Computed values

At the GW (G0W0 from r2SCAN) level, Sc3LaAs4Se4 (space group Pm, #6) ((010)-plane biaxial strain: +2.25%, cell clamped out of plane) shows a calculated lowest direct bandgap of 0.988 eV. At the PBEsol level, orthorhombic lanthanum indate shows a calculated lowest direct bandgap of 2.869 eV. As measured, Ba2BiTaO6 (R-3) has a band gap of 3.2 eV (film, 40 nm, optical absorption). At the LDA level, Ba2BiTaO6 (space group C2/m) shows a calculated lowest direct bandgap of 2.436 eV. At the r2SCAN level, Cd4Zn2S3Te3 (space group Cm) (+1% biaxial strain in the (001) plane, other dimensions held) shows a calculated lowest direct bandgap of 0.549 eV.